Computed values

crystal; space group; method; remark; magnetic moment [μB/atom]; observed
Ti4MoCo3; P4/mmm; r²SCAN; the magnetic order is undecided; 0.26; -
Pd2S3; Pmmn; r2SCAN+rVV10; -; 0.00; -
USbTe; P4/nmm; r2SCAN+rVV10; the magnetic order is undecided; 0.93; saturation moment per atom 0.6433 μB (2 K, vibrating-sample magnetometry)
Ag2BeGeSe4; I-4; r²SCAN; -; 0.00; -
Pb3HgNb2O9; Cm; r²SCAN; -; 0.00; -
Y4CoGa3; Pmm2; r²SCAN; -; 0.13; -
AgHg2GaTe4; I-42m; HSE06+D3; -; 0.00; -
Zn4MnIn2Te8; I-4m2; r2SCAN+rVV10; -; 0.00; -
Ga6Se7; P2_1/m; r2SCAN+rVV10; -; 0.00; -
Cu2SiS3; Cmc2_1; r2SCAN+rVV10; -; 0.00; -
CuRu2O6; P321; r²SCAN; the magnetic order is undecided; 0.12; -
Pr12Ni6Ga; Im-3; r²SCAN; 4f moments left out; 0.00; -